According to HSE06, hemusite (Cu6SnMoS8) has a mean electron effective mass of 1.97 m_e. According to LAK, Hg3ZnS2Se2 [No. 156] ([1-100] axis strained uniaxially by +0.5%) (remark: doubtful: so small a gap may close between the k-points) has a calculated band gap of 0.07 eV. According to r2SCAN, Mn4Co5 [No. 139] ([100] axis strained uniaxially by +3.6%) has a lattice constant c of 2.842 Å, a density of 7.718 g/cm³, a mean distance to the nearest neighbour of 2.442 Å, a shortest distance from Co to its first shell of neighbours of 2.432 Å, a longest distance from Co to its first shell of neighbours of 2.587 Å and a mean transverse strain of -1.185 %. At the PBEsol level, MnPtTe [No. 160] shows a net magnetic moment of 0.00 μB/atom. At the rVV10 level, xenon [No. 225] (at a pressure of 4 GPa) shows an elastic constant C44 of 16.70 GPa and a Poisson's ratio (Hill average) of 0.320. At the r2SCAN level, Ba2ScBiO6 [P4/mmm] (P4/mmm order with 67% unlike pairs) shows a density of 6.966 g/cm³ and a mean distance to the nearest neighbour of 2.263 Å. According to r²SCAN+D3(BJ), As4SO7 [P-1] (at 3 GPa) has a mean electron effective mass of 1.09 m_e. According to HSE06, Ba4PTe2Br [No. 139] has a formation energy of -1.88 eV/atom. According to GW (G0W0 from HSE06), PbZrO3 [Amm2] (+1.5% shear strain between [100] and [010]) has a calculated smallest direct gap of 4.297 eV. According to HSE06, L11 PtCu (biaxially strained by +1.6% in the (10-10) plane) has a density of states within about 0.2 eV of the Fermi level of 0.273 states/eV per atom and a mean Fermi velocity of 11.27 10⁵ m/s. At the r2SCAN level, Ta2CoIrGe2 [No. 26] (biaxially strained by +2.4% in the (100) plane) shows a longest distance from Ta to its first shell of neighbours of 3.482 Å and a strain normal to the (100) plane of -2.650 %. According to PBEsol, BaLa4Y4 [No. 139] has a density of 5.679 g/cm³, a lattice constant a of 10.88 Å, a lattice constant c of 5.176 Å and a mean distance from the La site to its 12 nearest neighbours of 3.618 Å. At the PBEsol level, Sn6GeSi3 [No. 160] (ε_biax = +3% in the (0001) plane, all other strains zero) (remark: doubtful: the k-mesh, or the interpolation on it, may be too coarse) shows a density of states within about 0.2 eV of the Fermi level of 0.102 states/eV per atom. According to PBEsol, dihafnium sulfide [No. 194] (strained +1.5% in shear between [0001] and [11-20]) has a calculated band gap of 0.00 eV. At the HSE06 level, Ga3Al3Sb2PAs3 [Cm] (+3% uniaxial strain along [100]) shows a calculated smallest direct gap of 1.607 eV, a hole mass (harmonic mean over directions) of 0.194 m_e, an energy relative to the unstrained cell of 7.353 meV/atom and a uniaxial stress, positive in tension of 3.320 GPa. According to SevenNet-0+D3(BJ) (machine-learned potential), LaTaO4 [Cmc21] (+3% uniaxial strain along [100]) has a volume of 13.9 Å³/atom. In experiments on unstrained LaTaO4 (Cmc21), the volume is 13.61 Å³/atom (diffraction). According to PBEsol, Cr6CSe2 [No. 12] has a density of states within about 0.2 eV of the Fermi level of 0.966 states/eV per atom. At the PBEsol+DMFT level, Cd2InVAs4 [No. 82] (biaxially strained by -0.75% in the (001) plane) shows a calculated band gap of 0.00 eV. According to HSE06, Nb2TaAl [No. 123] (remark: doubtful: it includes the strain energy of another functional's geometry) has a formation energy of -0.23 eV/atom. According to PBEsol, CoTiVO4 [No. 8] has a net magnetic moment of 0.08 μB/atom. According to MS-B86bl, Al4N3As [No. 8] has a calculated band gap of 0.00 eV. According to r2SCAN, Sn4H8N2S2 [No. 15] (biaxially strained by +1% in the (001) plane) has a calculated band gap of 1.85 eV. At the r2SCAN level, ZrTaCoNi3 [Cm] (Cm order with 33% unlike pairs) shows a volume of 13.1 Å³/atom. At the r2SCAN level, YTiF6 [Fm-3m] (-1% biaxial strain in the (110) plane) (remark: doubtful: the cells may be in different spin or electronic states, so their differences needn't come from the stated change) shows an energy relative to the unstrained cell of -28.74 meV/atom and a mean in-plane stress, positive in tension of -1.366 GPa.